crystal & symmetry & case & method & remark & result & observed \\
\hline
ordered In$_{0.2}$Al$_{0.8}$N & Imm2 & V$_{In}^{×}$ defect, 50-atom supercell, elemental reference states & r2SCAN meta-GGA & - & formation energy 5.67 eV & - \\
CoLa$_{3}$ (1 0 0) & Pnma & d$_{slab}$ = 10.4 Å & HSE06 hybrid DFT & - & calculated band gap 0.00 eV & bulk CoLa3 (Pnma): band gap 0 eV (a metal, no gap) \\
Pd$_{6}$Pt$_{2}$Nb (0 0 1) & C2/m & d$_{slab}$ = 17.7 Å & DFT (PBEsol) & - & density of states within about 0.2 eV of the Fermi level 0.907 states/eV per atom & - \\
zinc-blende AlP & F-43m & Te$_{Al}$ defect, dopant: Te, 3.7% & DFT (PBEsol) & - & calculated gap between filled and empty levels 0.000 eV & - \\
Al$_{5}$Ni$_{2}$Pt$_{2}$Rh (1 1 0) & P4/mmm & d$_{slab}$ = 8.3 Å & DFT (PBEsol) & - & density of states within about 0.2 eV of the Fermi level 0.416 states/eV per atom & - \\
CuPt$_{6}$Cr & Fm-3m & V$_{Cu}^{×}$ defect, 32 atoms per supercell & r2SCAN meta-GGA & - & mean outward shift of the defect site's first shell of neighbours -0.026 Å; largest shift of a host atom 0.026 Å & - \\
ZrTaNb2 & P4/mmm & neutral Zr-on-Ta antisite, 32-atom cell & r2SCAN+D3(BJ) & - & density of states within about 0.4 eV of the Fermi level 1.388 states/eV per atom & - \\
ordered Ge$_{0.8}$Si$_{0.2}$ & I4$_{1}$/amd & Ge$_{Si}^{×}$ defect, Si-rich case, periodic cell with 50 atoms & MACE-MPA-0 (machine-learned potential) & - & formation energy -0.04 eV & - \\
InCrS3 & - & sheet & vdW-DF2 & - & electron affinity 5.18 eV & - \\
As$_{3}$Se$_{4}$ & - & Sb$_{As}$ defect (site 1 of 2) in a sheet, 1 of 12 replaced & DFT (PBEsol) & - & substitution energy -0.14 eV & - \\
Al$_{6}$Ni$_{5}$Pt & P4/mmm & V$_{Al}^{×}$ defect (site 3 of 3), 48 atoms per supercell & r2SCAN meta-GGA & - & density of states within about 0.4 eV of the Fermi level 0.434 states/eV per atom & - \\
InGa3Al2As6 & C2 & - & DD-r2SCANH & - & calculated widest gap near the Fermi level 1.809 eV; calculated gap between filled and empty levels 1.809 eV & - \\
Cu$_{3}$Pd$_{3}$Cr & P6$_{3}$/m & - & DFT (PBEsol) & not the ground state & lowest optical phonon at the zone centre (negative if imaginary) 99.20 cm⁻¹ & - \\
ordered PdSe$_{0.5}$S$_{1.5}$ & P2$_{1}$ & V$_{Se}^{×}$ defect, 24 atoms per supercell & HISS & - & calculated widest gap near the Fermi level 1.132 eV; calculated gap between filled and empty levels 1.132 eV & - \\
CaPtAl & Pnma & (100) surface, 10.6 Å film & HSEsol & doubtful & density of states within about 0.2 eV of the Fermi level 0.476 states/eV per atom & - \\
CaHBr$_{2}$ & P-1 & - & HISS & - & calculated widest gap near the Fermi level 7.034 eV; calculated gap between filled and empty levels 7.034 eV & - \\